InYSc₂N₄ (Pmm2) | PBE | atomic volume 14.9 Å³ per atom
Ti4Co7Ge6 (Im-3m), at 3 GPa | PBE | unit-cell edge length a 7.616 Å | ρ 7.818 g/cm3 | mean nearest-neighbour distance 2.453 Å | shortest Co–neighbor distance in the first coordination shell 2.379 Å | maximum first-shell Co–neighbour separation r_max 2.381 Å | volume change -1.644 %
CsCu₃S₂ (P3̄m1), -4.5% [11̄00] uniaxial strain, lateral dimensions fixed | PET-MAD-S 1.6 (machine-learned potential) | strain energy 6.473 meV/atom | uniaxial stress σ (positive in tension) -1.891 GPa
Fe₅Ni₃Pt₂ (R3̄m) | PBE | computed band gap 0.00 eV
RbMg₂AsSe (I4̄m2) | r²SCAN | ρ 2.981 g/cm3 | mean nearest-neighbour distance 2.675 Å | unit-cell edge length a 4.695 Å | cell length c 14.56 Å | avg. NN distance at the Mg site (3 neighbors) 2.572 Å
TaNb₂VO₁₀ (Pm) | r2SCAN+D3(BJ) | computed band gap 1.99 eV
SnTiS₂Te₂ (Pm), keeping the SnGeS₂Te₂ lattice | PBE+D3(BJ) | mean nearest-neighbour distance 2.539 Å | avg. NN distance at the Ti site (3 neighbors) 2.396 Å
Ag3Au2InSn2 (Pm), -1.6% uniaxial strain along [001] | WC | computed band gap 0.00 eV
GaAlP₂ (P4̄m2), (100) biaxial strain, ε = -1.6% | r2SCAN+D3(BJ) | average electron effective mass 0.39 mₑ
InGaS2 (Pmn21) | PET-OMAD-S (machine-learned potential) (remark: without LO-TO splitting) | highest-frequency Γ mode without LO–TO splitting 355 cm-1
Ba2LaCu3O7 (Pmmm), +2% biaxial strain in the (001) plane | PBEsol | atomic volume 13.9 Å³ per atom
Ag₃BiS₃ (R3c) | PET-OMat-S (machine-learned potential) | softest optical mode frequency at q = 0 (negative if unstable) 17.74 cm-1
NiFe (Pm3̄m) | PBE | atomic volume 11.7 Å³ per atom; vs observed: NiFe (P4/mmm): volume = 11.49 Å³/atom (diffraction)
CoNi₇Si₄ (P3̄m1), under 5 GPa pressure | SevenNet-0 (machine-learned potential) | atomic volume 10.7 Å³ per atom
MoPb₂ (P6₂22) | r²SCAN (remark: without LO-TO splitting) | highest-frequency Γ mode without LO–TO splitting 154 cm-1
AgBSe2 (I-42d), at 1.5 GPa | r²SCAN | computed band gap 1.99 eV
bcc Be | PBE | electronic density of states near the Fermi level (within about 0.2 eV) 0.110 states/eV per atom
HfTi₂N₃ (Immm) | PBE | electronic density of states near the Fermi level (within about 0.2 eV) 0.417 states/eV per atom
In₃Ga₂AlP₆ (Cm) | PET-MAD-S 1.6+D3(BJ) (machine-learned potential) | softest optical mode frequency at q = 0 (negative if unstable) 60.93 cm-1
MgB₂H₈ (P4₂nm), +1% (100) biaxial strain, out-of-plane dimension fixed | r²SCAN | computed band gap 5.87 eV
ThOs₂Si₂ (I4/mmm), +3% strain applied along the [001] axis | LDA | electronic density of states near the Fermi level (within about 0.2 eV) 0.558 states/eV per atom
Ba₃Y₂O₆ (I4/mmm) | r²SCAN | atomic volume 18.7 Å³ per atom
NaCl, +3% [111] uniaxial strain, lateral dimensions fixed | PBE+D3 | strain energy 2.370 meV/atom | uniaxial stress σ (positive in tension) 1.189 GPa
ZrTi₄N₅ (C2/m) | PBEsol | computed band gap 0.00 eV